First-principles data

With r2SCAN+D3(BJ), we obtain for a two-dimensional (2D) nanosheet of NbS3SeW [Cm, no. 8] (layer number N = 1) (remark: doubtful) a work function Φ of 6.00 eV.
With PBE0, we obtain for P substituting for Se (site 2 of 4) in Cd3Hg3S2Se4 [P3m1] (1 in 12) (remark: doubtful) a total magnetic moment per cell of 0.000 μB and a largest local magnetic moment (spin contribution) of 0.000 μB.
Calculations on a film, in (110) orientation, of PdSn4 (film thickness ~8 Å) with DFT (PBEsol) yield an a of 6.410 Å, a b of 6.560 Å, a mean nearest-neighbour distance of 2.695 Å and a thickness between the outermost atoms of 7.328 Å.
Calculations on a F_O center in NiO [R-3m, no. 166] (1/14 substitution) with DFT (PBEsol) yield an a of 2.935 Å, a c lattice constant of 7.127 Å, a mean distance between the dopant and its 6 nearest neighbours of 2.159 Å and a change in average atomic volume of 1.305 %.
With DFT-LDA, we obtain for MnP-type PtSi an average DOS within approximately ±0.2 eV of the Fermi level of 0.231 states/eV per atom.
Calculations on Zn substituting for B in BAl3P2As2 [P3m1] (1 in 4) with DFT-LDA (remark: doubtful: it includes the strain energy of another functional's geometry) yield a substitutional energy of -0.87 eV.
Calculations on In2Si2O7 [C2/m] with DFT-LDA yield an a of 6.560 Å, a b of 8.541 Å, a c lattice constant of 4.684 Å and a β (conventional cell) of 102.5 deg. Experimentally, it has a = 6.626, b = 8.604, c = 4.707 Å (single crystal, 300 K, single-crystal X-ray diffraction, on the paper's own axes).
Calculations on a V_Be⁰ center (12-fold site) in Be12Ta [C2/m, no. 12] (26-atom host supercell) with DFT (PBEsol) yield an average DOS within approximately ±0.4 eV of the Fermi level of 0.194 states/eV per atom.
With DFT (PBE), we obtain for B2 RuTi an average DOS within approximately ±0.2 eV of the Fermi level of 0.268 states/eV per atom and a mean Fermi speed of 6.561 10⁵ m/s.
Calculations on the (100) surface of K2HgO2 [I4/mmm] (7.8 Å film) with revPBE+D3(BJ) (remark: doubtful: it includes the strain energy of another functional's geometry) yield an E_surf of 0.65 J/m^2.
With DFT (PBEsol), we obtain for Al2As3Ga2Sb [R3m, no. 160] a cell volume per atom of 24.3 Å^3/atom.
Calculations on a two-dimensional (2D) nanosheet of Bi4GeSnTe8 [P-1, no. 2] (layer number N = 1) with DFT-LDA (remark: doubtful: it includes the strain energy of another functional's geometry) yield a ΔH_f of -0.11 eV atom⁻¹.